Experimentally, unstrained CsI (Pm-3m) has a highest zone-centre phonon of 63.7 cm⁻¹ (give or take 1.7). Within PBE+D3(BJ)+SOC, rock-salt CsI (-1.5% (001) biaxial strain) (remark: without LO-TO splitting) is found to have a highest optical phonon frequency at Γ of 73 cm-1.
InGaPAs (R3m, no. 160) (+2.4% biaxial strain in (0001), no Poisson relaxation) was studied in PET-MAD-S 1.6 (machine-learned potential) (remark: without LO-TO splitting), where its highest optical phonon frequency at Γ equals 309 cm-1.
TiTaCV (R3m, no. 160) was studied in MACE-MPA-0 (machine-learned potential) (remark: without LO-TO splitting), where its highest optical phonon frequency at Γ equals 579 cm-1.
Sn₂Ge₃Si₃ (P3m1, no. 156) was studied in DFT (PBEsol) (remark: without LO-TO splitting), where its highest optical phonon frequency at Γ equals 441 cm-1.
Ag2SO4 (Fddd) (on the lattice of Na2SO4) was studied in DFT (PBEsol) (remark: without LO-TO splitting), where its highest optical phonon frequency at Γ equals 1038 cm-1.
WSnTe₄ (P6̄m2, no. 187) was studied in rev-vdW-DF2 (remark: without LO-TO splitting), where its highest optical phonon frequency at Γ equals 229 cm-1.
SnGe (F-43m) was studied in DFT-LDA (remark: without LO-TO splitting), where its highest optical phonon frequency at Γ equals 238 cm-1.
HfAg₃ (Pm3̄m, no. 221) was studied in DFT-LDA (remark: without LO-TO splitting), where its highest optical phonon frequency at Γ equals 143 cm-1.